Calculated properties

| Compound | Symmetry | System | Theory | Remark | net magnetic moment μ [μB/atom] | experiment |
|---|---|---|---|---|---|---|
| Ni$_{4}$Pd | C2/m, monoclinic | - | GGA-PBEsol | - | 0.57 | - |
| ZrHfNi$_{3}$CoSi$_{4}$ | P2, monoclinic | - | GGA-PBEsol | - | 0.08 | - |
| CoNiCu | Imm2 | - | GGA-PBEsol | - | 0.74 | - |
| tetragonal diiron arsenide | - | (100) surface plane, 9.2 Å thin film | GGA-PBEsol | - | 1.42 | - |
| FeF$_{2}$ (iron(II) fluoride) | P4$_{2}$/mnm, tetragonal | (001) surface plane, 5.6 Å thin film | GGA-PBEsol | not the ground state | 1.33 | - |
| NiCoFe | P3m1, trigonal | - | GGA-PBEsol | - | 1.57 | Fe0.3333Co0.3333Ni0.3333 (alloy, Fm-3m): saturation moment per atom = 1.7 μB (5 K, SQUID magnetometry) |
| CeTe3 | Cmcm | - | PBE+D3(BJ) | - | 0.17 | - |
| FeCo | Cmmm, orthorhombic | (010) surface plane, 10.0 Å thin film | PW91 | - | 2.17 | - |
| KCrF$_{3}$ (potassium chromium trifluoride) | C2/m, monoclinic | - | GGA-PBE | - | 0.80 | - |
| Mn$_{2}$Sb (dimanganese antimonide) | P4/nmm, tetragonal | (100) surface plane, 3.9 Å thin film | LDA | not the ground state | 2.22 | - |
| ilmenite nickel(II) titanate | - | (10$\bar{1}$1) surface plane, 8.4 Å thin film | PBEsol+U | - | 0.40 | - |
| MnMgGe | P4/nmm, tetragonal | - | GGA-PBE | - | 0.68 | - |